Simulation summary

TaIr (space group P4/mmm)
functional: PET-OMat-S (machine-learned potential)
elastic constant C44: 117.7 GPa
Poisson's ratio (Hill average): 0.330
longitudinal speed of sound in a polycrystal: 4.529 km/s
transverse speed of sound in a polycrystal: 2.280 km/s
elastic Debye temperature: 301.2 K

tetragonal LaPtSi₃ (lanthanum platinum silicide) (space group I4mm, #107)
functional: HSE06
density of states within about 0.2 eV of the Fermi level: 0.209 states/eV per atom

cubic Li-Ta-Os-Pb compound LiTaOsPb (space group F4̄3m, #216)
functional: r2SCAN
volume: 16.4 Å³ per atom

MgAgSb (space group F-43m)
functional: PET-OMAD-S (machine-learned potential)
Poisson's ratio (Hill average): 0.387
longitudinal speed of sound in a polycrystal: 3.628 km/s
transverse speed of sound in a polycrystal: 1.558 km/s
elastic Debye temperature: 185.5 K
measured: MgAgSb (I-4c2): transverse speed of sound 1.715 km/s; MgAgSb (phase not stated): longitudinal speed of sound 3708 m/s (polycrystal)

HfTi2GeO8 (space group Imm2)
functional: r2SCAN
density: 6.150 g/cm³
mean distance to the nearest neighbour: 1.926 Å
lattice constant a: 6.487 Å
lattice constant b: 6.562 Å
lattice constant c: 6.024 Å
mean distance from the Ti site to its 6 nearest neighbours: 1.971 Å

orthorhombic YGaAl₂N₄ (yttrium gallium aluminum nitride) (space group Pmm2, #25), ε_[010] = +3.6%, uniaxial
functional: optPBE-vdW
lowest optical phonon at the zone centre (negative if imaginary): 133.6 cm⁻¹

tetragonal Hg₄SSeTe₂ (space group I4̄2m, #121), ε_[110] = +1.2%, uniaxial
functional: optB88-vdW
energy relative to the unstrained cell: 0.492 meV/atom
uniaxial stress, positive in tension: 0.391 GPa

rhombohedral Ga₄HgP₄Se (space group R3m, #160)
functional: r2SCAN
lowest optical phonon at the zone centre (negative if imaginary): 23.71 cm⁻¹

rhombohedral MgRbP₃O₆ (space group R3, #146)
functional: MACE-MPA-0 (machine-learned potential)
formation energy: -2.05 eV per atom

cubic YRa₂SbO₆ (space group Fm3̄m, #225)
functional: BEEF-vdW
volume: 15.9 Å³ per atom

tetragonal Hf-Zr-Pd compound HfZr₃Pd₂ (space group P4mm, #99), at a pressure of 4 GPa
functional: r2SCAN
lowest optical phonon at the zone centre (negative if imaginary): 71.66 cm⁻¹

cubic caesium aluminium hydride (space group F4̄3m, #216)
functional: PET-OMAD-S (machine-learned potential)
shear modulus (Hill average): 4.91 GPa
Young's modulus (Hill average): 12.26 GPa
elastic constant C11: 19.96 GPa
elastic constant C12: 2.20 GPa
elastic constant C44: 3.23 GPa
Poisson's ratio (Hill average): 0.248